formula  space group  system  functional  ΔHf [eV per atom]  lab value
TaC2O6  P-3  -  r²SCAN+rVV10  -1.94  -
As₂Be₄Te  P4₂/nmc  -  r2SCAN  -0.23  -
Cr₂OsC (chromium osmium carbide)  R-3m  non-spin-polarized  r2SCAN  0.09  -
intermetallic Sr₂AuTl  Fm-3m  -  r2SCAN  -0.57  -
α-OSn  P4/nmm  -  r2SCAN  -1.36  formation enthalpy -285.8 kJ/mol (298 K)
ZrSi₃ (zirconium silicide)  Cmcm  -  r2SCAN  -0.45  -
Ba₅Tc₆O₁₈ (barium technetium oxide)  P-6m2  -  r2SCAN  -2.27  -
Cs2MgTe2  P42/mcm  -  r²SCAN+rVV10  -1.25  -
intermetallic LaHf₄Mo₂  Cmmm  -  r2SCAN  0.00  -
MnFe5B3  Cmcm  -  r2SCAN  -0.24  -
CoF₄Se₂Y₂  Pm  -  r²SCAN+rVV10  -3.12  -
VN (vanadium nitride)  P6₃/mmc  -  r2SCAN  -1.24  VN (Fm-3m): formation enthalpy -217.1 kJ/mol (combustion calorimetry)
Mg3NbO5  P1  -  r2SCAN  -2.89  -
Cs₂O (cesium oxide)  Fm-3m  -  r2SCAN  -1.04  Cs2O (hexagonal, R-3m): formation enthalpy -1.195 eV/atom (298 K)
intermetallic CrAgAl₂  P4/mmm  -  r2SCAN  -0.08  -
Al₃C₂ (aluminum carbide)  C2/m  -  r2SCAN  -0.08  -
Ge₂N₄Ti  R-3m  -  r2SCAN  -0.62  -
Co₂GaB (cobalt gallium boride)  Cmcm  -  r2SCAN  -0.08  -
W7Cr  Im-3m  -  revTPSS  0.05  -
Mg3RuO5  Pmmm  -  r2SCAN  -2.13  -
LiAl(CO3)2  R-3  -  r2SCAN  -2.10  -
TiIn2Ge  P21/c  -  r2SCAN  -0.30  -
intermetallic HfTaIr₆  Fm-3m  -  r2SCAN  -0.83  -
CrO₇RuSb  P-1  -  r²SCAN+U+rVV10  -1.51  -